Compound & Symmetry & Case & Functional & Remark & Calculated VBM–CBM gap [eV] & experimental value \\
\hline
MnPtSe$_2$ & P-3m1 & cell parameters taken from MnPtTe$_2$ & PBE & - & 0.00 & - \\
Na$_9$Sn$_4$ & Cmcm & +3% (001) biaxial strain & LDA & - & 0.00 & - \\
double perovskite LiLa$_2$RuO$_6$ & - & - & PBE & not the ground state & 0.38 & - \\
ZrSi2N4 & R3m & +3.6% biaxial strain in the (0001) plane & PBE & - & 2.25 & - \\
ZnCdCu$_2$F$_8$ & Cccm & - & r2SCANh & - & 3.77 & - \\
anti-CdI2-type dititanium monoxide & - & at 2 GPa & LAK & - & 0.00 & - \\
La$_3$Sc & Imm2 & uniaxial strain ε = +1.2% along [010] & LDA & - & 0.00 & - \\
tungsten(VI) sulfide & P-42$_1$m & - & LDA & - & 0.36 & - \\
gold & C2/m & - & PBEsol & - & 0.00 & Au (phase not stated): band gap = 0 eV (a metal, no gap) \\
Ca$_2$Cd$_2$SbAsI$_2$ & Fmm2 & +2.4% [001]/[100] shear strain & PBE0@PBE & - & 2.38 & - \\
tin(IV) oxide & P6$_2$22 & - & PBE & - & 1.80 & SnO2 (P42/mnm): band gap = 3.5 eV (approximate) \\
Ag$_6$SiMoO$_8$ & R3 & - & HSE06 & - & 2.13 & - \\
NbRh & Pmma & +4.5% shear strain between [010] and [100] & PBEsol & - & 0.00 & unstrained NbRh (B19, Pmma): band gap = 0 eV (a metal, no gap) \\
Ba$_2$InSbSe$_5$ & Cmc2$_1$ & -1.5% (001) biaxial strain & HSE06@PBE & - & 1.47 & unstrained Ba2InSbSe5 (Cmc21): optical gap = 1.92 eV (at an unstated temperature) \\
Nb2O5 & P2/m & - & PBE & - & 1.70 & band gap = 3.1 eV (monoclinic, powder, diffuse reflectance spectroscopy) \\
Pb$_3$Ti$_2$SnO$_9$ & Cm & +3% [001]/[010] shear strain & r2SCAN+rVV10 & - & 2.62 & - \\